Ge3S5Se (space group Cm) (+1% biaxial strain in the (001) plane) was studied in r2SCAN+rVV10, where its volume equals 20.6 Å³ per atom.
Ru2Ga3 (space group #139) (under uniaxial strain of +1.5% in the [100] direction) was studied in HISS, where its volume equals 13.6 Å³ per atom.
Zr2Ni2Sn (space group Cmmm) was studied in HISS, where its volume equals 17.3 Å³ per atom. When Zr2Ni2Sn (P4/mbm) is measured, the volume is 17.05 Å³/atom (diffraction).
Within r²SCAN, YAgTe2 (space group #156) is found to have a volume of 31.9 Å³ per atom.
AgBrCl (space group #11) was studied in r2SCAN+D3(BJ), where its volume equals 25.7 Å³ per atom.
Within HSE06, VPt (space group Pm-3m) is found to have a volume of 15.4 Å³ per atom. Experimentally, VPt (P4/mmm) has a volume of 14.08 Å³/atom (diffraction).
SrSnS3 (space group R-3c) was studied in HSE06, where its volume equals 23.9 Å³ per atom.
Within vdW-DF2, Rh3Zn (space group #221) is found to have a volume of 15.5 Å³ per atom.
CaNiPb (space group #129) was studied in r²SCAN, where its volume equals 23.3 Å³ per atom.
Within SevenNet-0 (machine-learned potential), Pd9Al2Cd (space group #164) is found to have a volume of 15.5 Å³ per atom.
LaLu3Te4F4 (space group #44) was studied in r²SCAN, where its volume equals 21.3 Å³ per atom.
Within MACE-MPA-0 (machine-learned potential), ScGa2AlSb4 (space group #12) is found to have a volume of 24.5 Å³ per atom.
Cs2KNb3O9 (space group #156) was studied in r²SCAN, where its volume equals 14.5 Å³ per atom.
Within rVV10, rhombohedral Bi2Te3 (space group R-3m) is found to have a volume of 36.1 Å³ per atom. Experimentally, it has a volume of 33.95 Å³/atom (diffraction).
Cd3Zn4Se7 (space group R3m) (-2% biaxial strain in the (0001) plane) was studied in GGA-PBEsol, where its volume equals 24.1 Å³ per atom.
Within LDA, Y3AlO (space group #221) is found to have a volume of 19.8 Å³ per atom.